First-principles data

wurtzite InP (P63mc), neutral In interstitial, 36-atom cell, In-rich by SevenNet-l3i5+D3(BJ) (machine-learned potential) → energy of formation 1.8 eV
trigonal selenium, neutral hydrogen interstitial, 27-atom cell, from the pure elements by r2SCAN+D3(BJ) → energy of formation 1.1 eV
TiMo (Cmmm, orthorhombic) by MACE-MPA-0 (machine-learned potential) → formation energy from the elements -0.1 eV atom⁻¹
high-pressure rhombohedral KO3Cl by DFT-r2SCAN → lattice parameter a 5.742 Å, lattice constant c 8.505 Å, calculated density 2.514 g/cc, mean nearest-neighbour distance 1.769 Å, Cl–neighbour distance averaged over the 3 closest atoms 1.496 Å [observed: KO3Cl (P21/m): density = 2.3 g/cm³ (298 K)]
NiPt3Pd2Au2 (Fmm2, orthorhombic) by MACE-MPA-0 (machine-learned potential) → volume per atom 16 Å^3/atom
TiNbCN (P4/mmm, tetragonal), neutral nitrogen monovacancy, 32-atom cell by DFT-r2SCAN → mean outward relaxation of the nearest neighbours around the defect 0.108 Å, largest displacement magnitude among host-lattice atoms 0.124 Å
GaB2N3 (Imm2), (100) surface, 4.1 Å film by HSE06@PBE → electron affinity (EA) 4.3 eV
SnHfS3 (Pnma, orthorhombic) by DFT (LDA) → volume per atom 22 Å^3/atom [observed: volume = 23.42 Å³/atom (diffraction)]
La3YO6 (P3m1, trigonal), substitutional nitrogen on the oxygen site (site 3 of 6), 1 in 18 by DFT (LDA) → energy of substitution 5.7 eV
Ga2AlPAs2 (I-4m2, tetragonal), (100) facet, 5.9 Å film by HSE06@PBE → electron affinity (EA) 4.8 eV
NbW2Mo2 (Fmmm, orthorhombic), (010) facet, 6.7 Å film by DFT-PBEsol → electronic density of states at the Fermi level N(EF) 1.048 states/eV per atom
C40 tantalum digermanide, (0001) facet, 13.5 Å film by DFT-r2SCAN → surface energy σ 1.9 J/m²